We ran r²SCAN, from the Fermi surface on LaNi2Si (R-3m) and found that its mean plasma frequency is 4.94 eV.
When tetragonal CdMgP4Sn2 (I-4) is calculated with HSE06+D3, the volume is 24 Å³ per atom.
When the (100) surface of rock-salt MgSe (Fm-3m) is calculated with r²SCAN+rVV10, the surface energy is 0.5 J/m².
We ran DFT-r2SCAN on monoclinic CrGe24Pt11 (P2/m) and found that its magnetic moment is 0.0 μB per atom.
When the (211) surface of AgCuZnSnTe4 (I-4) is calculated with r²SCAN+rVV10, the surface energy is 0.5 J/m².
We ran r²SCAN+rVV10 on delta′-strontium metasilicate and found that its volume is 13 Å³ per atom. Measurements on SrSiO3 (C2/c) find a volume of 14.87 Å³/atom (293 K, diffraction).
We ran G0W0 from r²SCAN (with r²SCAN's spin-orbit coupling added) on monoclinic O6Pb3Ti (C2/m) and found that its calculated least direct gap by G0W0 with spin-orbit coupling is 2.27 eV and its calculated excess of the least direct gap over the band gap by G0W0 with spin-orbit coupling is 0.08 eV.
We ran DFT-r2SCAN on orthorhombic Cd4PdSr (150) (Cmcm) and found that its surface energy is 0.6 J/m².
We ran DFT-r2SCAN on LaCr4Al8 (I4/mmm) and found that its density is 4.27 g/cm³, its energy above competing phases is 9 meV/atom, its cohesive energy is 3.88 eV/atom and its states at Fermi level is 0.27 per eV per atom.
When orthorhombic Ca3OZn (101) (Imma) is calculated with DFT-r2SCAN (remark: on the Ca3O2 side of (101), next to Ca and Zn), the energy of H2's fragments side by side in r2SCAN is -1.37 eV.
When Zr3AlC2 MAX phase (P63/mmc) is calculated with r²SCAN+rVV10, the elongation of the equilibrium shape is 1.03, the flatness of the equilibrium shape is 1, the share of the equilibrium shape on its main form of face is 46 %, the mean surface energy of the equilibrium shape is 2.249 J/m², the formation energy of a 5 nm particle is -0.584 eV per atom and the sphericity of the equilibrium shape is 0.94.
When orthorhombic CsLaMgTe3 (Cmcm) is calculated with DFT-HSE06, the calculated least direct gap is 2.65 eV.
We ran r²SCAN+U on Sr23CdNi24O72 (Cm) and found that its formation energy is -1.8 eV per atom.
We ran DFT-r2SCAN on rhombohedral CdGaPS (R3m) and found that its volume is 24 Å³ per atom.
When orthorhombic monocalcium aluminate (Pna2_1) is calculated with DFT-r2SCAN, the volume is 12 Å³ per atom. Experimentally, CaAl2O4 (P21/c) has a volume of 12.73 Å³/atom (diffraction).
We ran DFT-HSE06 on B3 beryllium sulfide and found that its calculated least direct gap is 6.79 eV.
When orthorhombic In20La11O48Sb (F222) is calculated with DFT-HSE06, the calculated least direct gap is 2.93 eV, the calculated band gap with spin-orbit coupling is 2.79 eV, the density is 6.61 g/cm³ and the energy above competing phases is 58 meV/atom.
We ran DFT-HSE06 on K2SnTe3 (Cmce) and found that its calculated band gap is 1.6 eV.
We ran r²SCAN+rVV10 on vysotskite (PdS) (P42/m) and found that its density is 6.69 g/cm³, its energy above competing phases is -128 meV/atom and its cohesive energy is 4.23 eV/atom. Experimentally, it has a density of 6.69 g/cm³ (vysotskite) and a cohesive energy of 3.8 eV per atom.
We ran DFT-r2SCAN on monoclinic LaLu8O32Y7 (Cm) and found that its shear modulus is 65 GPa and its Young's modulus is 172 GPa.
When the (212) surface of TiMnPt2 (P4/mmm) is calculated with DFT-r2SCAN, the work function is 4.3 eV.
When tetragonal CdHg2S4Zn (I-42m) is calculated with DFT-HSE06, the calculated band gap is 1.4 eV.
We ran DFT-r2SCAN on ε1-Cu3Ge (Pmmn) and found that its magnetic moment is 0.0 μB per atom.
When monoclinic Nd2PtSi2 (C2/m) (elements: metals) is calculated with DFT-r2SCAN, the energy of the cheapest swap of two unlike atoms is 0.59 eV.
When monoclinic LiSi24Ta11 (C2) is calculated with DFT-PBEsol, the shear modulus is 138 GPa and the Young's modulus is 331 GPa.
We ran DFT-r2SCAN on orthorhombic C4RuSc3 (Immm) and found that its density is 5.12 g/cm³, its energy above competing phases is -93 meV/atom, its cohesive energy is 6.69 eV/atom and its states at Fermi level is 0.32 per eV per atom.
We ran DFT-PBEsol on hexagonal Co2S6Ta9 (P-62m) and found that its formation energy is -0.8 eV per atom.
We ran DFT-r2SCAN on trigonal Ge3O8Sn (P3_221) (element: O) and found that its mean screening shift of O 1s is 2.21 eV.
When tetragonal Al3Mn (I4/mmm) is calculated with r²SCAN, from the Fermi surface, the mean plasma frequency is 4.00 eV.
We ran r²SCAN+rVV10 on orthorhombic LaRhZn (Pnma) and found that its volume is 20 Å³ per atom.
We ran DFT-r2SCAN on the (001) surface of PuNi2Ga (Pmma) (remark: on (001), next to Ga and Pu) and found that its barrier to splitting adsorbed N2 in r2SCAN is 1.05 eV, its barrier to splitting gaseous N2 in r2SCAN is 0.58 eV, its energy of N2's fragments side by side in r2SCAN is -0.37 eV and its transition-state energy for splitting N2 in r2SCAN is 0.575 eV.
When monoclinic LaS6Sb3 (P2_1/m) is calculated with DFT-HSE06, the calculated least direct gap is 1.70 eV, the density is 4.33 g/cm³ and the energy above competing phases is -6 meV/atom.